PBE predicts that ZrSiC₂ [P6₃mc, no. 186] has a V/N of 13.5 Å³/atom.
WC predicts that Zn₂SSe [R-3m, no. 166] has an average DOS within approximately ±0.2 eV of the Fermi level of 0.228 states/eV per atom and a Fermi-surface average of v_F of 4.060 10⁵ m/s.
PET-MAD-S 1.6+D3(BJ) (machine-learned potential) gives Rb5PBr2 [P4/mmm] (remark: without LO-TO splitting) a highest-frequency Γ mode without LO–TO splitting of 143 cm-1.
r2SCAN gives Ga₃AlP₃As [Cm, no. 8] (+1.5% biaxial strain in the (001) plane) a hole effective mass (harmonic mean over directions) of 0.225 mₑ.
r2SCAN gives Ta₂VW₃ [Cmmm, no. 65] an average DOS within approximately ±0.2 eV of the Fermi level of 0.744 states/eV per atom.
PBE+D3(BJ) predicts that CuAlBr₄ (cuprous aluminum tetrabromide) [C2/m, no. 12] has a mean distance between the aluminum site and the 6 closest atoms of 2.531 Å.
PBE gives Cu₂InGaO₄ [Pmma, no. 51] (+3% uniaxial strain along [001]) (remark: doubtful: the gap is so narrow that the bands may be inverted) a hole effective mass (harmonic mean over directions) of 1.462 mₑ.
rev-vdW-DF2 predicts that KScCd2F8 [Cm] (-1.5% uniaxial strain along [010]) has a calculated VBM–CBM gap of 3.57 eV.
HSE06 predicts that Hf₂ZrTiO₈ [I-42m, no. 121] has a calculated smallest valence-to-conduction band gap at the same k-point of 5.200 eV.
PET-OMat-S (machine-learned potential) gives Ag2Cu3NiSn2 [Pm] a V/N of 15.9 Å³/atom.
r2SCAN gives InVCSn [P3m1, no. 156] (at 0.5 GPa) an average DOS within approximately ±0.2 eV of the Fermi level of 0.496 states/eV per atom, a Fermi-surface average of v_F of 4.126 10⁵ m/s, a spin polarisation in the vicinity of the Fermi level of 36.32 % and a largest local magnetic moment (spin contribution) of 1.677 μB.
PET-OMAD-S (machine-learned potential) gives Mg₃CdO₄ [Pm-3m, no. 221] (-2% biaxial strain in the (001) plane) a strain-induced change in total energy of 7.970 meV/atom and a mean in-plane normal stress in the tension-positive convention of -6.316 GPa.
PBE predicts that monoclinic hafnium(IV) oxide [P2₁/c, no. 14] (at 2.5 GPa) has a CBM effective mass of 1.34 mₑ.
SevenNet-l3i5 (machine-learned potential) predicts that LiZrNbCu [Pmm2, no. 25] (remark: doubtful: it relaxed to a cell whose proportions differ from the given one's by over 8%) has a formation enthalpy of 0.25 eV/atom.
PET-OMAD-S (machine-learned potential) predicts that HfPdGe [P4/nmm, no. 129] has a formation enthalpy of -0.38 eV/atom.
PBE gives CrPtTe₄ [P2/m, no. 10] (at 8 GPa) a calculated VBM–CBM gap of 0.00 eV.
GFN1-xTB (tight binding) gives GaAlP2 [R3m] (-2.4% biaxial strain in the (0001) plane) a strain-induced change in total energy of 12.66 meV/atom and a mean in-plane normal stress in the tension-positive convention of -4.040 GPa.
RPBE gives ScAlN₂ [P4/mmm, no. 123] (+1% uniaxial strain along [100]) a lowest optical phonon frequency at Γ (imaginary shown as negative) of 97.13 cm-1.
LDA gives CoCd5O6 [P3m1] a magnetic moment per atom of 0.26 μB/atom.
MACE-MPA-0 (machine-learned potential) gives Sc2InGaO6 [R3] a V/N of 11.8 Å³/atom.
PET-MAD-S 1.6 (machine-learned potential) predicts that Pt₃Zn₃SnSb [Pmm2, no. 25] (remark: doubtful: it relaxed to a cell whose proportions differ from the given one's by over 8%) has a formation enthalpy of -0.23 eV/atom.
optB88-vdW predicts that AgCuBr₂ [P3m1, no. 156] has a CBM effective mass of 0.18 mₑ.
HSE06 predicts that Hf₃ZrS₅Se₃ [Pm, no. 6] (+1.5% uniaxial strain along [100]) has a calculated smallest valence-to-conduction band gap at the same k-point of 1.212 eV.
MEAM (force field) predicts that NiPt [P2, no. 3] (-1.6% uniaxial strain along [001]) has a strain-induced change in total energy of 2.322 meV/atom and a uniaxial stress (+ tensile, − compressive) of -3.553 GPa.
PET-OMAD-S (machine-learned potential) predicts that cubic Na3SbSe4 [I-43m] has a V/N of 25.4 Å³/atom. Experimentally, it has a volume of 26.38 Å³/atom (diffraction).
LDA gives Sc₂Ge₂Te₅ [P-3m1, no. 164] (-1% biaxial strain in the (0001) plane) a V/N of 26.8 Å³/atom.
MACE-MPA-0 (machine-learned potential) predicts that TiO (titanium(II) oxide) [P4₂/mmc, no. 131] (at 10 GPa) (remark: doubtful: it relaxed to a cell whose proportions differ from the given one's by over 8%) has a V/N of 11.2 Å³/atom. When TiO (Fm-3m) at ambient pressure is measured, the volume is 9.11 Å³/atom (diffraction).
PBE predicts that FePtNi₂ [P4mm, no. 99] has a ρ_calc of 12.25 g/cm3, a mean NN distance of 2.539 Å, a unit-cell parameter a of 2.649 Å, a cell parameter along the c axis of 7.116 Å and a mean distance between the iron site and the 12 closest atoms of 2.609 Å.
r2SCAN gives InGa₃N₄ [P-4m2, no. 115] (+2.4% biaxial strain in the (001) plane) a calculated smallest valence-to-conduction band gap at the same k-point of 1.236 eV. When In0.25Ga0.75N (alloy, wurtzite, P63mc) is measured, the band gap is 2.71 eV (film, spectroscopic ellipsometry).
SevenNet-l3i5+D3(BJ) (machine-learned potential) gives O3-NaVO₂ (+3% biaxial strain in the (001) plane, other dimensions held) (remark: not the ground state) a lowest optical phonon frequency at Γ (imaginary shown as negative) of 134.8 cm-1.
MACE-MPA-0 (machine-learned potential) predicts that Y₄O₄SeTe [C2/m, no. 12] (remark: doubtful: it includes the strain energy of another functional's geometry) has a formation enthalpy of -3.08 eV/atom.
PET-OMat-S (machine-learned potential) predicts that Fe₃O₄ (triiron tetraoxide) [Fd-3m, no. 227] (+1.6% biaxial strain in the (110) plane, other dimensions held) (remark: not the ground state) has a strain-induced change in total energy of 6.189 meV/atom and a mean in-plane normal stress in the tension-positive convention of 5.247 GPa.